[PET-OMAD-S (machine-learned potential)] Nb-W compound NbW in Cmmm, (1 0 0) surface, t_film = 11.3 Å: γ_surf = 3.32 J/m2
[PBE] KRbSr2Cl6 in Cmmm: formation enthalpy = -2.28 eV per atom
[PBEsol] WC-type MoN in P-6m2, (11-20) surface, 7.1 Å film: work function Φ = 4.39 eV; vs experimental value: MoN (phase not stated): work function = 5.33 eV (capacitor top electrode material)
[r2SCAN] TiNb2Mo2N5 (titanium niobium molybdenum nitride) in P3m1, neutral niobium monovacancy (VNb) (site 2 of 2), 40-atom host supercell: N(E) within ~0.4 eV of E_F = 0.342 states/eV per atom
[PBE+D3(BJ)] indium monotelluride in P6_3/mmc, ultrathin sheet, 1-layer slab: calculated band gap E_g = 1.62 eV; vs experimental value: InTe (P63/mmc): band gap = 2.1 eV (film, 1 layer, scanning tunnelling spectroscopy)
[PBE] NbAl in P-6m2: a-axis lattice constant = 2.940 Å, c-axis length = 4.639 Å, mass density = 5.734 g/cm³, mean nearest-neighbor separation = 2.874 Å, shortest interatomic distance = 2.874 Å
[PBEsol] iron pyrite (FeS2), (0 0 1) surface, t_film = 10.7 Å (remark: doubtful): mean nearest-neighbor separation = 2.160 Å, height difference between the highest and lowest nuclei in the film = 9.180 Å, shortest interatomic distance = 2.111 Å
[r2SCAN] Mg3Zn3S2Se3Te in Pm: V/N = 24.2 Å^3/atom